HSE06 predicts that CuSc2O (space group R3m) (+3% biaxial strain in the (0001) plane, other dimensions held) has a theoretical band gap of 0.00 eV.
PET-OMat-S (machine-learned potential) predicts that Cd3Zn2Te5 (space group No. 119) has a formation energy of -0.46 eV/atom.
rVV10 gives PbCr2I6 (space group No. 12) a net magnetic moment of 0.89 μB/atom.
HSE06 gives B2 RhAl (space group Pm-3m) (+2% biaxial strain in the (111) plane) a theoretical band gap of 0.00 eV.
r²SCAN+D3(BJ)-ATM gives KAgTl2O2 (space group No. 8) (remark: doubtful) a static dielectric constant of 18.6.
r2SCAN gives K2CdThTe4 (space group P2/m) a mean distance from Te to its 3 nearest neighbours of 3.138 Å.
PBEsol predicts that antiperovskite Mn3AgN (remark: not the ground state) has a formation energy of -0.08 eV/atom.
optB86b-vdW gives Ga2Sb (space group No. 194) (-1.2% uniaxial strain along [0001]) a volume of 22.1 Å³/atom.
PBEsol predicts that Ba3MgO4 (space group No. 65) has a formation energy of -2.39 eV/atom.
r2SCAN predicts that K3Ag3AsP (space group No. 160) has a density of 4.202 g/cm³, a mean distance to the nearest neighbour of 2.835 Å, a lattice constant a of 5.952 Å, a lattice constant c of 21.13 Å, a mean distance from P to its 3 nearest neighbours of 2.457 Å and a mean distance from As to its 3 nearest neighbours of 2.556 Å.
HSE06 predicts that YCuZnAl2 (space group No. 107) has a formation energy of -0.46 eV/atom.
LDA gives Pb2Zn3S3Se2 (space group No. 160) (remark: doubtful: it includes the strain energy of another functional's geometry) a formation energy of -0.53 eV/atom.
As measured, TaFeSb (F-43m) has a band gap of 0.53 eV (room-temperature FTIR reflectance). PBEsol+DMFT predicts that half-Heusler TaFeSb (space group No. 216) has a theoretical band gap of 0.80 eV.
rVV10 gives Sb4SSe3Te2 (space group No. 160) a formation energy of -0.21 eV/atom.
r2SCAN gives Sr2CaSnTeSe3 (space group No. 6) a mean electronic relative permittivity of 6.649 and a long-wavelength refractive index (mean over directions) of 2.579.
r2SCAN gives PbCd5Te3S3 (space group No. 1) a hole mass (harmonic mean over directions) of 0.888 m_e, a shear modulus (Hill average) of 12.18 GPa, a Young's modulus (Hill average) of 33.40 GPa, a highest zone-centre vibration of the computed cell of 287.6 cm⁻¹, an energy of mixing from PbCd5S6 and PbCd5Te6 in the R3 structure of -4.746 meV/atom and a Poisson's ratio (Hill average) of 0.371.